crystal	space group	system	functional	remark	result	experiment
InN₃Sc₂	C2/m, monoclinic	-	PBEsol	-	ΔE vs. Immm order -3.370 meV atom⁻¹	-
MgZnAl4O8	F-43m	+1.5% biaxial strain in the (111) plane, other dimensions held	HSE06@PBE	-	calculated Eg^dir 6.024 eV	-
Li₅O₅Ta	C2/m, monoclinic	+1.6% [100] uniaxial strain	rSCAN	-	cell volume per atom 9.8 Å³/atom	-
Sn2STe	-	sheet, +4% biaxial strain in its plane	LAK	-	calculated Eg^dir 1.149 eV	-
NbWS3Te	Pmm2	+1.6% uniaxial strain along [001]	PBE+D3(BJ)	-	longest Te–neighbour distance in the first coordination sphere 2.782 Å; strain averaged over the two transverse directions -0.437 %	-
ordered ZnS₀.₅Se₀.₅	P3m1, trigonal	+2% (0001) biaxial strain, out-of-plane dimension fixed	LDA	-	strain-induced change in total energy 8.627 meV atom⁻¹; direction-averaged in-plane stress σip (positive for tension) 3.207 GPa	-
cadmium telluride (CdTe)	I-4m2, tetragonal	-	r2SCAN	-	electronic density of states near the Fermi level (within about 0.2 eV) 0.321 states/eV per atom; average band velocity magnitude at EF 10.95 10⁵ m/s	-
H₆O₄PbZr₃	Fm-3m, cubic	under an applied pressure of 12 GPa	PBEsol	-	unit cell dimension a 10.32 Å; calculated density 6.661 g cm⁻³; nearest-neighbor distance averaged over all atoms 2.046 Å	-
Ge₂Sc₂Te₅	P-3m1, trigonal	+1.6% equibiaxial strain in (10-10)	LDA	-	calculated Eg^dir 0.824 eV	-
TiIrSi2	P4/mmm	-	MACE-MPA-0 (machine-learned potential)	doubtful: it relaxed to a cell whose proportions differ from the given one's by over 8%	E_f -0.56 eV atom⁻¹	-
FeIrP	Amm2, orthorhombic	-	MACE-MPA-0 (machine-learned potential)	-	E_f -0.37 eV atom⁻¹	-
SSe₅Sn₃	-	sheet, biaxial strain ε∥ = +3%	r²SCAN+rVV10	doubtful	E_vac − E_VBM 6.60 eV	-
hafnium carbide (HfC)	R3m, rhombohedral	-	PBEsol	-	cell volume per atom 15.4 Å³/atom	-
HfO₆Sr₂Zr	Pmm2, orthorhombic	-	SevenNet-0+D3(BJ) (machine-learned potential)	without LO-TO splitting	highest-frequency Γ mode without LO–TO splitting 784 1/cm	-
GePt₂	P6₃/mmc, hexagonal	-	PBEsol	-	electronic density of states near the Fermi level (within about 0.2 eV) 0.526 states/eV per atom	-
As₄Si₃	Fd-3m, cubic	-	MS2	-	cell volume per atom 19.4 Å³/atom	-
orthorhombic palladium monosilicide	-	+4.5% equibiaxial strain in (010)	PBEsol	-	unit cell dimension a 5.793 Å; cell parameter along the b axis 3.192 Å; unit-cell edge length c 6.361 Å; calculated density 7.594 g cm⁻³; nearest-neighbor distance averaged over all atoms 2.476 Å; shortest Pd–neighbor distance in the first coordination shell 2.476 Å	PdSi (Pnma): a = 5.65, b = 3.4, c = 6.15 Å (powder, X-ray diffraction, on the paper's own axes); unstrained PdSi (MnP type, Pnma): density 7.693 g/cm³ (X-ray density)
ordered GaSb₀.₇₅As₀.₂₅	Cm, monoclinic	-	BLYP+D3	-	cell volume per atom 29.2 Å³/atom	-
Bi₂LiNaO₆	R3, rhombohedral	-	MACE-MPA-0 (machine-learned potential)	-	cell volume per atom 14.2 Å³/atom	-
Sb2Se2Te	R3m	+2% biaxial strain in the (0001) plane	PET-OMat-S+D3(BJ) (machine-learned potential)	-	min. optical phonon freq. at Γ (imag. as negative) 50.80 1/cm	-
copper (Cu)	-	-	GFN1-xTB (tight binding)	-	cell volume per atom 14.0 Å³/atom	volume 11.81 Å³/atom (diffraction)
HfNbN2	P-6m2	-	PBEsol	-	electronic density of states near the Fermi level (within about 0.2 eV) 0.337 states/eV per atom; average band velocity magnitude at EF 4.695 10⁵ m/s	-
AlCo₈Ta₃	R3m, rhombohedral	-	PBE	-	cell volume per atom 12.5 Å³/atom	-
calcium hydride iodide (CaHI)	P6₃/mmc, hexagonal	-	LDA	-	calculated energy band gap 2.51 eV	-